First-principles data

formula & space group & system & method & remark & result & experimental value \\
\hline
CoS2 & #205 & (001) surface, 8.1 Å thick film & DFT-PBE & doubtful: it includes the strain energy of another functional's geometry & surface energy 0.59 J/m² & - \\
WSi2 & #71 & neutral C_i defect, 27-atom supercell at -0.5% (100) epitaxial strain & DFT-PBEsol & - & largest shift of a host atom 0.234 Å & - \\
PdTe2 & #205 & (001) surface, 16.9 Å thick film & DFT-PBE & - & mean distance to the nearest neighbour 2.741 Å; distance between the film's outermost nuclei 15.28 Å; shortest distance between two atoms 2.727 Å & - \\
Si-I & - & - & DFT-PBE & - & volume 20.5 Å³ per atom & volume = 20.02 Å³/atom (300 K, diffraction) \\
MoCr2Si6 & C222 & neutral Cr-on-Mo antisite, 36-atom cell, from the pure elements & PET-OMat-S (machine-learned potential) & - & formation energy 0.21 eV & - \\
Mg2Mn2N & P4/mmm & neutral Mn vacancy (10-fold site), 30-atom cell & DFT-PBE & not the ground state & density of states within about 0.4 eV of the Fermi level 0.655 states/eV per atom; spin polarisation near the Fermi level -29.31 %; largest spin moment on one atom 3.721 μB & - \\
ordered Ta0.5Nb0.5C & #166 & - & DFT-PBEsol & - & lattice constant a 3.144 Å; lattice constant c 15.41 Å & - \\
Ge2SbInS5 & #156 & 2D form, 2 monolayers & HSE06@PBE & - & theoretical smallest direct gap 0.873 eV & - \\
GaIn2B3N3P3 & #157 & neutral P_i defect, supercell size: 36 atoms & DFT-PBE & doubtful & net spin moment of the cell 0.407 μB; largest spin moment on one atom 0.050 μB & - \\
ordered AlP0.25Sb0.75 & #8 & - & DFT-PBE & doubtful & mean electronic relative permittivity 11.42; long-wavelength refractive index (mean over directions) 3.380 & - \\
AlAg & #187 & (11-20) surface, 8.9 Å thick film & DFT-PBE & - & work function 4.09 eV & - \\
ZrTiSi2 & Pmn21 & (010) surface, 13.4 Å film & DFT-PBEsol & - & density of states within about 0.2 eV of the Fermi level 0.554 states/eV per atom & - \\
zinc-blende CdTe & - & (110) surface, 4.7 Å thick film & RPBE & - & theoretical smallest direct gap 2.007 eV & bulk CdTe (cubic, F-43m): band gap = 1.45 eV \\
PtGe2 & Pnnm & (100) surface, 11.5 Å film & rSCAN & - & work function 4.91 eV & - \\
CoNiGeSi & Pmn21 & (010) surface, 5.3 Å film & AM05 & doubtful: it includes the strain energy of another functional's geometry & surface energy 2.39 J/m² & - \\
CuPt-ordered InGaAs2 & R3m & (11-20) surface, 4.2 Å film & SCAN & - & electron affinity 3.57 eV & - \\
W2Ta2CN3 & #44 & (100) surface, 7.3 Å thick film & DFT-PBEsol & - & surface energy 3.24 J/m² & - \\
ordered Ga0.5Al0.5Sb & #160 & (11-20) surface, 6.5 Å thick film & PBE+D3(BJ) & doubtful: it includes the strain energy of another functional's geometry & surface energy 0.73 J/m² & - \\
IrRu & #123 & (110) surface, 9.5 Å thick film & DFT-r2SCAN & doubtful: it includes the strain energy of another functional's geometry & surface energy 3.35 J/m² & - \\
ordered Ge0.5Si0.5O2 & #4 & - & DFT-PBEsol & - & highest zone-centre vibration of the computed cell 1143 cm⁻¹ & - \\
AlB3P4 & #215 & - & DFT-PBEsol & - & density 2.782 g/cm³; mean distance to the nearest neighbour 2.050 Å; lattice constant a 4.783 Å; mean distance from B to its 4 nearest neighbours 2.024 Å; mean distance from Al to its 4 nearest neighbours 2.227 Å & - \\
In5PAs4 & I-4m2 & (100) surface, 6.5 Å film & DFT-PBE & - & ionization energy 4.94 eV & - \\
LaGeSn & #119 & (100) surface, 8.7 Å thick film & DFT (LDA) & - & density of states within about 0.2 eV of the Fermi level 0.373 states/eV per atom & - \\
ZrSi5N8 & I-4 & neutral Si vacancy (site 1 of 2), 28-atom cell & DFT-r2SCAN & - & mean outward shift of the defect site's first shell of neighbours -0.105 Å; largest shift of a host atom 0.850 Å & - \\